DFT results

[PBEsol] RbLaS2 (space group R-3m): volume = 29.7 A^3/atom [experimental value: volume = 30.54 Å³/atom (293 K, diffraction)]
[optB88-vdW] tetragonal HfO2, (100) slab, 10.8 Å thick: valence band maximum below the vacuum level = 6.08 eV
[r2SCAN+rVV10] BaSn5 (space group P6/mmm), (11-20) surface, 10.7 Å film: work function φ = 3.91 eV
[HSE06] InGaSe2 (space group R3m), sheet, 2 layers (remark: doubtful): valence band maximum below the vacuum level = 6.14 eV
[PBEsol] Li4PH (space group I41/a): volume = 14.0 A^3/atom
[r2SCAN] 2H-Si0.5Ge0.5, (11-20) slab, H-capped slab of thickness 5.9 Å: valence band maximum below the vacuum level = 5.23 eV
[PET-OMAD-S (machine-learned potential)] GaInAsSb (space group Pmm2), neutral As-on-Sb antisite defect (As_Sb), 32 atoms per supercell, pure elements as reference: formation energy E_f = -0.31 eV
[HSE06] wurtzite HgTe, (10-10) slab, 8.0 Å thick: conduction band minimum below the vacuum level = 3.98 eV [experimental value: HgTe (F-43m): electron affinity = 5.5 eV]
[PBE] Pt2InAs (space group Pmn21): DOS near EF (about ±0.2 eV) = 0.294 states/eV per atom
[PBE+D4] Al2Cd (space group I4/mmm), neutral missing Cd atom (V_Cd), 27-atom simulation cell, Cd-rich chemical potentials (remark: doubtful: it includes the strain energy of another functional's geometry): formation energy E_f = 0.78 eV
[PBEsol] Ru2CoAl3 (space group Cmmm): ΔHf = -0.62 eV atom⁻¹
[PBE+D3(BJ)] ordered In0.25Al0.75As (space group Amm2), neutral missing In atom (V_In), 32-atom host supercell (remark: doubtful): total spin magnetic moment of the cell = 0.173 μB, maximum site-projected spin moment = 0.027 μB
[PBE] dhcp Al (space group P63/mmc), (10-10) surface, 12.4 Å film (remark: doubtful): DOS near EF (about ±0.2 eV) = 0.377 states/eV per atom
[PBE+D3] ZnSnO3 (space group C2/m): electron band mass = 0.15 m_0
[PET-OMat-S (machine-learned potential)] Ag2As2S3Se3 (space group Cm): ΔHf = 0.01 eV atom⁻¹
[PBEsol] CsRb5O6 (space group Imm2): ΔHf = -1.09 eV atom⁻¹